r²SCAN run on Al3PSb2 in P3m1 finished: mean atomic volume = 26.3 Å3/atom
GGA-PBE run on ilmenite TiFeO3 in R-3, +2% biaxial strain in the (0001) plane finished: mean atomic volume = 10.8 Å3/atom [experiment: unstrained TiFeO3 (R-3): volume 10.53 Å³/atom (diffraction)]
PBEsol+U run on wurtzite magnesium monosulfide in P6₃mc finished: mean atomic volume = 22.5 Å3/atom [experiment: MgS (Fm-3m): volume 17.61 Å³/atom (diffraction)]
PET-OMat-S (machine-learned potential) run on Cd2Zn2S3Se in P3m1 finished: mean atomic volume = 24.0 Å3/atom
GGA-PBE run on CSi₉ in Cm, uniaxial strain ε = -1.2% along [001] finished: mean atomic volume = 17.9 Å3/atom
r²SCAN run on rock-salt tin monotelluride in Fm3̄m, uniaxial strain ε = +2.4% along [110] finished: mean atomic volume = 32.6 Å3/atom [experiment: unstrained SnTe (Fm-3m): volume 31.45 Å³/atom (diffraction)]
GGA-PBE run on delta′-dititanium nitride, -1.5% (100) biaxial strain finished: mean atomic volume = 12.5 Å3/atom [experiment: unstrained Ti2N (I41/amd): volume 12.58 Å³/atom (diffraction)]
SevenNet-l3i5 (machine-learned potential) run on zirconium tantalum carbide ZrTa₄C₅ in R3̄m finished: mean atomic volume = 11.6 Å3/atom
r²SCAN run on thorium cerium oxide Th₂CeO₆ in Immm, uniaxial strain ε = -0.8% along [001] finished: mean atomic volume = 14.2 Å3/atom
PBE+D3(BJ) run on Bi₃SbTe₆ in R3m finished: mean atomic volume = 33.1 Å3/atom
GGA-PBE run on Co2NiSn2S2 in C2/m, -2.25% biaxial strain in the (001) plane finished: mean atomic volume = 15.7 Å3/atom
MACE-MPA-0 (machine-learned potential) run on Al₈AsP₇ in Pmm2, uniaxial strain ε = +1% along [010] finished: mean atomic volume = 21.1 Å3/atom
GGA-PBEsol run on Mn3Ga in Pm-3n, -0.5% uniaxial strain along [111] finished: mean atomic volume = 11.2 Å3/atom
PBE+U run on Gd₃Ni₂CuPb₁₂ intermetallic in P6̄2m finished: mean atomic volume = 27.3 Å3/atom
MACE-MPA-0 (machine-learned potential) run on tantalum tungsten nitride TaWN₂ in Pmm2, +1.5% (001) biaxial strain finished: mean atomic volume = 10.5 Å3/atom
PET-OMat-S (machine-learned potential) run on NiPb3P4 in I-42m, at 4 GPa finished: mean atomic volume = 24.4 Å3/atom
GGA-PBE run on Cd2ZnTe3 in P3m1, -1.2% biaxial strain in the (0001) plane finished: mean atomic volume = 33.4 Å3/atom
GGA-PBE run on lithium bismuthate (LiBiO₃) in R3̄c, +1% (0001) biaxial strain finished: mean atomic volume = 12.5 Å3/atom
MACE-MPA-0 (machine-learned potential) run on BiIn₂P in P3m1 finished: mean atomic volume = 32.6 Å3/atom
GGA-PBE run on lithium silver fluoride Li₄AgF₅ in C2/m, +1.5% (001) biaxial strain finished: mean atomic volume = 10.7 Å3/atom
r²SCAN run on AgCuSn in I4mm, at 16 GPa finished: mean atomic volume = 15.6 Å3/atom
GGA-PBE run on cubic perovskite silver tantalate finished: mean atomic volume = 12.8 Å3/atom [experiment: AgTaO3 (R3c): volume 12.10 Å³/atom (diffraction)]
vdW-DF-C09 run on Pt2Se3Te in P3m1, -2.4% biaxial strain in the (0001) plane finished: mean atomic volume = 21.2 Å3/atom
PET-OMAD-S+D3(BJ) (machine-learned potential) run on Al₄S₂SeTe in P3m1 finished: mean atomic volume = 23.0 Å3/atom